Within r2SCAN, Cu3NiAl8 (No. 221) (using the NiPt3Al8 cell parameters) is found to have a lowest q = 0 optical phonon frequency ν_opt (minus sign if imaginary) of 151.8 1/cm.
K2S2O5 (No. 11) was studied in HISS, where its theoretical VBM–CBM gap equals 5.33 eV.
Within PBEsol, SiGe3O8 (No. 81) (-2.4% (001) biaxial strain) is found to have a cell volume per atom of 15.3 Å³ per atom.
Mg3TaN3 (No. 63) was studied in HSE06 (remark: doubtful: the gap is so narrow that the bands may be crossed or inverted), where its theoretical lowest direct bandgap equals 0.128 eV.
RbBeSb (P-6m2) was studied in MN12-L, where its effective mass of electrons equals 0.28 m_e.
Zn2TiSe2S2 (No. 42) was studied in HSE06, where its formation enthalpy equals -0.97 eV/atom.
Within PBEsol, MoSiSb (No. 107) is found to have a directionally averaged resistivity–mean free path product of 10.09 10⁻¹⁶ Ω m², a bulk resistivity × MFP, basal plane of 11.33 10⁻¹⁶ Ω m², a ρλ along the c-axis of 8.272 10⁻¹⁶ Ω m², a Poisson's ratio (Voigt–Reuss–Hill average) of 0.248, a polycrystalline longitudinal sound velocity of 5.646 km/s and a transverse wave speed cT in a polycrystalline solid of 3.269 km/s.
Within HSE06, Rb2LiScCl6 (No. 225) is found to have a cell volume per atom of 26.2 Å³ per atom.
zircon-type LuVO4 (I41/amd) was studied in PBEsol (remark: without LO-TO splitting), where its top zone-centre optical mode equals 907 1/cm. In experiments on it, the highest zone-centre phonon is 899 cm⁻¹ (Raman).
Within r2SCAN, Ni3AgAu2In6 (No. 148) (+4.5% (0001) biaxial strain) is found to have a mean density of states in a window of roughly ±0.4 eV centred on EF of 0.471 states/eV per atom, an E_strain of 34.64 meV/atom and a direction-averaged in-plane stress σip (positive for tension) of 5.697 GPa.
PdCoO2 delafossite (under an applied pressure of 10 GPa) was studied in r2SCAN, where its mean density of states in a window of roughly ±0.2 eV centred on EF equals 0.110 states/eV per atom, its direction-averaged Drude plasma frequency equals 3.955 eV, its intraband plasma frequency ωp (E ∥ ab) equals 4.841 eV, its directionally averaged resistivity–mean free path product equals 22.68 10⁻¹⁶ Ω m² and its bulk resistivity × MFP, basal plane equals 15.14 10⁻¹⁶ Ω m². When PdCoO2 (R-3m) is measured, the plasma energy is 0.285 eV (along c, at room temperature, from a fit to reflectance spectra, on a single crystal) and the plasma energy is 4.13 eV (in the basal plane, at 295 K, from the optical conductivity, on a single crystal).
MgCdSi2S6 (R3) was studied in MACE-MPA-0 (machine-learned potential), where its incompressibility equals 71 GPa.